| crystal | symmetry | case | functional | remark | result | measured |
|---|---|---|---|---|---|---|
| TiCo2NiSi2 | Pmc21 | Al substituting for Si (next to 5 Co, 3 Ni, 2 Si and 2 Ti), 25% Al | PBE | - | density of states within about 0.4 eV of the Fermi level 0.679 states/eV per atom | - |
| Hf3ZrO8 (hafnium zirconium oxide) | No. 38 | neutral zirconium on the hafnium site (Zr_Hf) (site 2 of 2), supercell size: 24 atoms | mBJ | - | calculated widest gap near the Fermi level 5.423 eV; calculated gap between filled and empty levels 5.423 eV | - |
| Hf2TiVO8 (hafnium titanium vanadium oxide) | No. 1 | - | HSE06 | doubtful | calculated widest gap near the Fermi level 2.733 eV | - |
| rock-salt LiCl | Fm-3m | (001) surface, 15.4 Å film | HSE06 | - | ionization potential 8.06 eV | - |
| BST 50/50 | No. 25 | iron incorporated on the titanium sublattice (Fe_Ti) (site 1 of 2), 1 out of 8 | PBEsol | doubtful: the cell isn't fully relaxed | net spin moment of the cell 2.222 μB; largest spin moment on one atom 1.837 μB | - |
| Ag-Pd-Sn compound Ag2PdSn | No. 31 | (100) face, t_film = 7.0 Å | PBEsol | - | calculated band gap 0.00 eV | - |
| Li3Al2GaO6 (lithium aluminum gallium oxide) | No. 12 | - | MACE-MPA-0 (machine-learned potential) | - | bulk modulus 183 GPa | - |
| GaAlO3 (gallium aluminum oxide) | - | slab model of the (100) surface, film thickness ~12 Å, plane indexed on the ordered lattice, Sc replacing the outermost Al atoms | revPBE | - | calculated band gap 3.44 eV | - |
| chromium monosilicide | No. 198 | - | PBEsol | - | lattice constant a 4.548 Å | a = 4.629 Å (cubic B20, X-ray diffraction) |
| SbInSeTe2 | - | nanosheet | r2SCAN | doubtful | electron affinity 4.19 eV | - |
| chromium sulfur bromide | No. 59 | nanosheet, 2-layer slab | LDA | - | cleavage energy 0.16 J/m2 | - |
| WSTe | No. 160 | - | MACE-MPA-0+D3(BJ) (machine-learned potential) | - | volume 21.2 Å³/atom | - |
| ReCoSi2 (rhenium cobalt silicide) | No. 4 | (001) face, t_film = 14.0 Å | PBE | - | density of states within about 0.2 eV of the Fermi level 0.597 states/eV per atom | - |
| FeB-type hafnium monosilicide | - | neutral silicon self-interstitial (Si_i), supercell size: 32 atoms | LDA | - | density of states within about 0.4 eV of the Fermi level 0.342 states/eV per atom | - |
| CaAg2P2 (calcium silver phosphide) | No. 139 | (100) face, t_film = 4.2 Å | PBE | - | surface energy 0.68 J/m2 | - |
| TiSnSSe3 | - | phosphorus incorporated on the sulfur sublattice (P_S) in a sheet, 1 out of 6 | r2SCAN | doubtful: it includes the strain energy of another functional's geometry | substitution energy 2.33 eV | - |
| MnFe3N | R-3m | - | rSCAN | - | density of states within about 0.4 eV of the Fermi level 0.615 states/eV per atom; spin polarisation near the Fermi level -62.21 %; largest spin moment on one atom 3.694 μB | - |
| Al2InGaTeSe3 | No. 8 | - | MACE-MPA-0+D3(BJ) (machine-learned potential) | - | volume 27.1 Å³/atom | - |
| TiNbCu2 | P4mm | - | r2SCAN | - | volume 14.6 Å³/atom | - |
| Mg2ZnSi2GeP6 | Cm | - | r2SCAN | - | volume 20.9 Å³/atom | - |
| BaAlSiH(11-20) | No. 156 | t_film = 4.3 Å | PBEsol | - | electron affinity 3.11 eV | - |
| antimony(III) selenide | No. 62 | nanosheet, 2-layer slab | r²SCAN+D3(BJ) | - | electron affinity 4.18 eV | Sb2Se3 (Pnma): electron affinity 4.15 eV |
| Ge2SiN4 | No. 122 | - | PBE+D3 | - | calculated widest gap near the Fermi level 2.409 eV; calculated gap between filled and empty levels 2.409 eV | - |
| FeCoSi4 (iron cobalt silicide) | No. 166 | - | SevenNet-l3i5 (machine-learned potential) | - | lowest optical phonon at the zone centre (negative if imaginary) 88.84 cm⁻¹ | - |